Computed values

When GeSi6C [P3m1, trigonal] ((0001) plane strained biaxially by +1.5%, remaining dimensions unchanged) is calculated with WC, the density of states within about 0.2 eV of the Fermi energy is 0.090 states/eV per atom.
We ran GGA-PBEsol on Ba3SrO4 [Pm-3m, cubic] and found that its formation energy is -2.62 eV per atom.
We ran AM05 on Hf2CSe [R3m, rhombohedral] and found that its density of states within about 0.2 eV of the Fermi energy is 0.115 states/eV per atom.
We ran r²SCAN+D3(BJ)-ATM on KGeTaO5 [C2/c] and found that its hole eff. mass (directional harmonic avg.) is 2.467 m0.
We ran HSE06 hybrid DFT on Na3Sr3P2Sb [P-62m] (remark: doubtful: it includes the strain energy of another functional's geometry) and found that its formation energy is -0.88 eV per atom.
When NaScCuAgCl6 [R3, rhombohedral] is calculated with MACE-MPA-0 (machine-learned potential), the formation energy is -1.48 eV per atom.
When Cu2C4N2H4IBr [P1, triclinic] is calculated with PBEsol+D3, the CuC2NH2Br–CuC2NH2I mixing energy (P-1 endmembers as reference) is 3.977 meV atom⁻¹.
We ran rVV10 on Ge2TeSe4S2 [C2, monoclinic] (uniaxial [010] strain of -3%) and found that its frequency of the lowest Γ-point optical mode (negative values denote imaginary frequencies) is 52.72 cm⁻¹.
We ran optB88-vdW on Sc3BiSeTe5 [Cm, monoclinic] ((100) plane strained biaxially by +2%, remaining dimensions unchanged) and found that its calculated Eg is 0.73 eV.
We ran HSE06 hybrid DFT on Ti2Rh4SiGe [Cmmm, orthorhombic] (-0.75% equibiaxial strain in (001)) and found that its density of states within about 0.2 eV of the Fermi energy is 0.119 states/eV per atom, its strain energy is 2.626 meV atom⁻¹ and its direction-averaged in-plane stress σip (positive for tension) is -4.118 GPa.
We ran PET-MAD-S 1.6 (machine-learned potential) on Mg3NSb [Pm-3m, cubic] and found that its atomic volume is 16.3 A^3/atom.
We ran PET-OMat-S (machine-learned potential) on rutile molybdenum dioxide [P4_2/mnm, tetragonal] (remark: without LO-TO splitting) and found that its ω_max(Γ) is 656 cm⁻¹. When MoO2 (monoclinic, P21/c) is measured, the highest zone-centre phonon is 740 cm⁻¹ (film, Raman spectroscopy).
We ran optPBE-vdW on Na2CdGeTe2Se2 [C2] and found that its hole eff. mass (directional harmonic avg.) is 1.901 m0.
We ran r2SCAN meta-GGA on YRhCuZn [F-43m, cubic] and found that its atomic volume is 16.6 A^3/atom.
When Cd2MgS2Te [P3m1, trigonal] is calculated with r2SCAN meta-GGA, the hole eff. mass (directional harmonic avg.) is 0.318 m0.
When Al3BP3As [Pmm2] (+1.5% biaxial strain in the (001) plane) is calculated with GFN1-xTB (tight binding), the strain energy is 3.021 meV atom⁻¹ and the direction-averaged in-plane stress σip (positive for tension) is 1.662 GPa.
When Fe2P2O7 (iron(II) pyrophosphate) [C2/m, monoclinic] is calculated with GGA-PBEsol (remark: without LO-TO splitting), the ω_max(Γ) is 1124 cm⁻¹.
We ran HSE06+BSE on MgCN2 (magnesium cyanamide) [Pnma, orthorhombic] and found that its EB of the lowest-lying direct exciton is 1.282 eV, its lowest bright exciton energy is 4.919 eV and its BSE refractive index at 589 nm is 1.952.
When MnGe (manganese monogermanide) [P6/mmm, hexagonal] (fixed MnSn cell) is calculated with GGA-PBEsol (remark: without LO-TO splitting), the ω_max(Γ) is 217 cm⁻¹.
When ZrTiPt2Si2 [P-4m2] (-3% biaxial strain in the (001) plane) is calculated with r2SCAN meta-GGA (remark: without LO-TO splitting), the ω_max(Γ) is 351 cm⁻¹.
We ran LAK on CdIrNiPb [F-43m, cubic] and found that its atomic volume is 18.2 A^3/atom.
When WCo8 [I4/mmm, tetragonal] is calculated with PET-OMat-S (machine-learned potential), the elastic tensor component C44 is 145.9 GPa, the ν_VRH is 0.267, the polycrystalline longitudinal sound velocity is 5.413 km/s, the polycrystalline shear wave velocity is 3.054 km/s and the Debye temperature ΘD from the average sound velocity is 451.6 K.
When CdCN2 [R-3m] (+1.5% uniaxial strain along [1-100]) is calculated with GGA-PBEsol, the frequency of the lowest Γ-point optical mode (negative values denote imaginary frequencies) is 183.8 cm⁻¹ and the κ_lat ⊥ c at 300 K is 5.225 W m⁻¹ K⁻¹.
We ran GGA-PBEsol on CaGa2Sb2O7 [R32] (remark: doubtful) and found that its hole eff. mass (directional harmonic avg.) is 2.536 m0.